Simulation summary

| Crystal | Symmetry | Case | Functional | Result | experiment |
|---|---|---|---|---|---|
| rhombohedral CsI3 | No. 166 | - | HSE06 | theoretical min. direct gap 3.155 eV; hole eff. mass (directional harmonic avg.) 1.679 m₀ | CsI3 (Pnma): band gap = 1.79 eV (single crystal) |
| Hf3TiO2 | C2/m | - | HSE06 | formation enthalpy -1.8 eV per atom | - |
| MnPd2PtNi4 | P4/mmm | - | vdW-DF2 | magnetic moment 0.8 μ_B/atom | - |
| monoclinic ordered MnClBr0.5I0.5 | No. 8 | magnetic ordering: UUD | optB86b-vdW+U | theoretical energy band gap 2.4 eV | - |